First-principles data

Hf2AlC MAX phase (space group P63/mmc), (11-20) surface, 8.1 Å film; LDA; vacuum work function 3.01 eV
tetragonal Ca2Ir4Ga3Sn (space group P-4m2, no. 115), neutral iridium vacancy defect (Vac_Ir) (site 1 of 3), 30-atom cell, μ_i = μ_i(pure element); r2SCAN+SOC (remark: doubtful: it includes the strain energy of another functional's geometry); formation enthalpy 1.09 eV
Ta2V2CN3 (space group P3m1), neutral H interstitial, 32-atom cell, from the pure elements; optB88-vdW (remark: doubtful: it includes the strain energy of another functional's geometry); formation enthalpy -0.27 eV
HfHgGa2 (space group C2/m); MACE-MPA-0 (machine-learned potential); volume per atom 18.5 Å^3/atom
tetragonal Mg5Pb3S4Se2Te2 (space group I4mm, no. 107); r2SCAN (remark: doubtful: the cell and its end members may not have kept one structure); enthalpy of mixing ΔH_mix from the P4mm end members Pb4S2SeTe and Mg4S2SeTe 128.5 meV/atom
cubic PdSe2 (palladium diselenide) (space group Pa-3, no. 205), beryllium substituting for palladium (Be_Pd), 1 out of 16; PET-OMAD-S (machine-learned potential); energy of substitution 0.27 eV
triclinic CsCN4O2 (space group P-1, no. 2); r2SCAN; length of lattice vector a 5.433 Å; length of lattice vector b 7.375 Å; lattice constant c 7.426 Å; crystallographic density D_x 3.181 g/cm3; mean nearest-neighbour (NN) spacing 1.520 Å; minimum nearest-neighbour distance 1.259 Å; vs experiment: a = 5.393, b = 7.356, c = 7.428 Å (single crystal, 153 K, single-crystal X-ray diffraction, on the paper's own axes)
monoclinic Sc2C3N6 (space group C2/m, no. 12), neutral oxygen in an interstitial position (O_i), supercell of 33 atoms; r2SCAN; largest displacement of a host atom 0.358 Å